DFT results

AuSn2Sb (R3m)
functional: HSEsol
density of states within about 0.2 eV of the Fermi level: 0.437 states/eV per atom
mean Fermi velocity: 9.774 10⁵ m/s

BaIr2Sn2 (Cmme), Pt substituting for Ir (4-fold site), 1 in 12
functional: SG4
density of states within about 0.4 eV of the Fermi level: 0.613 states/eV per atom

In2SbBi (I-42d)
functional: DFT (PBEsol)
volume: 35.9 Å³/atom

Zr2PdAu (P4/mmm), neutral Au_Pd defect, 32-atom supercell, elemental reference states
functional: hybrid DFT (HSE06)
remark: doubtful: it includes the strain energy of another functional's geometry
formation energy: 0.44 eV

WCuAl(0001) surface (P3112), 8.5-Å-thick slab
functional: DFT (LDA)
work function: 4.59 eV

Mg3Y3PtPd2(10-10) surface (P-62m), 19.0-Å-thick slab
functional: WC
density of states within about 0.2 eV of the Fermi level: 0.792 states/eV per atom

Mg5Ta4 (I4/mmm)
functional: DFT (r2SCAN)
elastic constant C33: 141.8 GPa
elastic constant C44: 82.51 GPa
Poisson's ratio (Hill average): 0.233
longitudinal speed of sound in a polycrystal: 4.415 km/s
transverse speed of sound in a polycrystal: 2.606 km/s
elastic Debye temperature: 318.2 K

Ti2PtSi2 (P4/mbm), neutral V_Ti defect, 30-site supercell
functional: DFT (r2SCAN)
mean outward shift of the defect site's first shell of neighbours: -0.029 Å
largest shift of a host atom: 0.189 Å

Na4AlGa3P4H4 (Cm)
functional: PET-MAD-S 1.6+D3(BJ) (machine-learned potential)
formation energy: -0.50 eV/atom

Fe2Pd3Au(110) surface (P4/mmm), 3.9-Å-thick slab
functional: DFT (LDA)
work function: 5.04 eV

Hf3Zr2C3N2 (Cm)
functional: r2SCAN+rVV10+SOC
density of states within about 0.4 eV of the Fermi level: 0.211 states/eV per atom

Al3BN2P2 (P3m1)
functional: hybrid DFT (HSE06)
density of states within about 0.4 eV of the Fermi level: 0.022 states/eV per atom

Ta2WVS8 (Imm2)
functional: HSE06+D3(BJ)
density of states within about 0.4 eV of the Fermi level: 0.397 states/eV per atom

V7W2Mo2 (C2/m), (001) surface, 11.4 Å film
functional: hybrid DFT (HSE06)
work function: 4.16 eV

WCr2 (Fd-3m), Ni_Cr defect, on 1 of 16 sublattice sites
functional: HSE03
density of states within about 0.4 eV of the Fermi level: 0.840 states/eV per atom

PuBr3 (Cmcm), two-dimensional (2D) nanosheet, 1-layer
functional: LDA+U
largest spin moment on one atom: 4.781 μB

MnIr2Al4, (0001) slab, ≈13-Å-thick layer with the outermost Al substituted by In, indices in the ordered crystal's lattice basis
functional: DFT (LDA)
density of states within about 0.2 eV of the Fermi level: 0.493 states/eV per atom
spin polarisation near the Fermi level: -34.62 %
largest spin moment on one atom: 2.905 μB

grattarolaite (Fe3PO7)
functional: DFT (PBEsol)
remark: not the ground state
lattice constant a: 8.044 Å
lattice constant c: 6.923 Å
experimental value: a = 8.004 Å (rhombohedral, hexagonal setting, 295 K, synchrotron X-ray powder diffraction)

Hf3Zn2(110) surface (P4/mmm), 6.8-Å-thick slab
functional: DFT (r2SCAN)
work function: 4.22 eV

YAu2Ga2 (I4/mmm), (100) surface, 7.9 Å film
functional: hybrid DFT (HSE06)
calculated band gap: 0.00 eV

Na2ZrTeO6 (R-3)
functional: DFT (PBEsol)
calculated widest gap near the Fermi level: 2.694 eV
calculated gap between filled and empty levels: 2.694 eV

BaNiO3 (P63mc), Cd substituting for Ni, 1 in 6
functional: DSH
net spin moment of the cell: 2 μB
largest spin moment on one atom: 1.073 μB

K3TiNb2O9 (P-3m1), neutral K vacancy (site 1 of 2), 30-atom cell, from the pure elements
functional: MS1
remark: doubtful: it includes the strain energy of another functional's geometry
formation energy: 4.64 eV

ZnWF6 (R-3), Fe_W defect, on 1 of 4 sublattice sites
functional: hybrid DFT (HSE06)
density of states within about 0.4 eV of the Fermi level: 0.135 states/eV per atom
spin polarisation near the Fermi level: 100 %
net spin moment of the cell: 10 μB
largest spin moment on one atom: 4.306 μB